First-principles data

crystal	space group	case	functional	remark	result	expt.
hexagonal SiGe	P6_3/mmc, No. 194	-	r²SCAN	-	formation energy per atom 0.47 eV per atom	-
FeMnP2O6	-	2D sheet	PBEsol	-	mean NN distance 1.682 Å; distance between the outermost atomic planes 2.678 Å; a-axis length 5.006 Å; mean first-shell distance at the O site 1.552 Å	-
orthorhombic Ti3SrBa2O9	Cmmm, No. 65	at p = 8 GPa	PBE	-	atomic volume 12.2 Å³/atom	-
hexagonal Co2PGe	P-6m2, No. 187	-	PET-OMat-S (machine-learned potential)	-	elastic stiffness constant C44 119.7 GPa; Poisson's ratio from the Hill-averaged bulk and shear moduli 0.335; polycrystalline longitudinal sound velocity 5.904 km s⁻¹; S-wave velocity of the polycrystalline material 2.942 km s⁻¹; θD^el 419.9 K	-
Sc4InN5	C2/m	-	PBEsol	-	εs 46.0	-
monoclinic TiNb3C2	Cm, No. 8	-	PET-OMat-S (machine-learned potential)	-	formation energy per atom -0.54 eV per atom	-
orthorhombic ZnBaOS	Cmcm, No. 63	uniaxial [100] strain of -1%	LDA	-	strain-induced change in total energy 0.662 meV atom⁻¹; applied uniaxial stress (σ > 0 for tension) -1.155 GPa	-
rhombohedral Ni3SnAgLiO8	R3m, No. 160	-	PET-OMat-S (machine-learned potential)	-	lowest zone-centre optic mode frequency (negative when imaginary) -183.4 1/cm	-
3R-NbS2	-	-	PBE+D3(BJ)	-	atomic volume 18.5 Å³/atom	-
Zn2SSe	P3m1	-	HSE06@PBE	-	calculated VBM–CBM gap 2.42 eV	-
rhombohedral Zn4HgS3Se2	R3m, No. 160	-	PBEsol	-	conduction-band effective mass 0.10 m₀	-
Y3In3AlGaN8	Cm	-1.2% uniaxial strain along [001]	LDA	doubtful	conduction-band effective mass 0.18 m₀	-
orthorhombic TiZrSn2O6	Pmm2, No. 25	uniaxial [010] strain of +1.5%	PBEsol	doubtful	conduction-band effective mass 0.32 m₀	-
RuCoSi4	R-3m	at 6 GPa	PBEsol	-	atomic volume 13.2 Å³/atom	-
monoclinic Nb8As3P5	Cm, No. 8	biaxial ε∥ = +3%, (001) plane	r2SCAN+rVV10	doubtful: the average over energy may be far from the value at the Fermi level itself, and can even change the other way	D(E) averaged from about 0.4 eV below to about 0.4 eV above EF 0.261 states/eV per atom	-
monoclinic RuPdSi2	P2_1/m, No. 11	-	PET-OMat-S (machine-learned potential)	-	lowest zone-centre optic mode frequency (negative when imaginary) 106.4 1/cm	-
cubic AlN	F-43m, No. 216	lattice parameters set to GaN values	PBE	-	calculated direct gap Eg,dir 3.431 eV	AlN (F-43m): smallest direct gap 5.93 eV (film, spectroscopic ellipsometry)
rhombohedral ZrAl2BaO6	R32, No. 155	-	LDA	-	calculated direct gap Eg,dir 3.089 eV	-
orthorhombic AlGaB2N4	Amm2, No. 38	uniaxial [100] strain of +2%	PBEsol	doubtful	conduction-band effective mass 0.67 m₀	-
GeSi4C5	I-4	-	PBEsol	doubtful	conduction-band effective mass 0.30 m₀	-
monoclinic Zr6HfCN6	Cm, No. 8	-	PET-MAD-S 1.6 (machine-learned potential)	-	atomic volume 12.2 Å³/atom	-
GaTe	-	2D sheet, lattice parameters set to GaSe values	LDA	-	electron affinity 3.67 eV	-
trigonal Al2B2N3P	P3m1, No. 156	-	MS2	-	calculated VBM–CBM gap 0.00 eV	-
monoclinic HfGeSi4N8	Pm, No. 6	-	GFN1-xTB (tight binding)	doubtful	conduction-band effective mass 6.88 m₀	-
orthorhombic MoW3Se6Te2	Pmm2, No. 25	-	PBE0	-	calculated VBM–CBM gap 1.92 eV	-
Ga2AlP3	Imm2	+2.25% shear strain between [001] and [100]	PBE	-	strain-induced change in total energy 2.072 meV atom⁻¹; shear stress τ 1.413 GPa	-
VHfS4	-	2D sheet, biaxially strained in plane by +4%	MS2	-	largest local magnetic moment (spin contribution) 1.057 μ_B	-
orthorhombic TiHfCuSb3	Pmm2, No. 25	-	LDA	-	atomic volume 19.8 Å³/atom	-
tetragonal MnAu2GeS4	I-42m, No. 121	-	MACE-MPA-0 (machine-learned potential)	-	atomic volume 21.6 Å³/atom	-
CaPbNb2O6	P4/mmm	-	PBEsol	-	formation energy per atom -2.46 eV per atom	-
rhombohedral MoW4	R-3m, No. 166	biaxial ε∥ = -1%, (0001) plane	EAM (force field)	-	atomic volume 15.7 Å³/atom	-
tetragonal VTiO4	I4_1md, No. 109	biaxial ε∥ = +0.75%, (001) plane	PBEsol	-	magnetic moment 0.17 μB/atom	-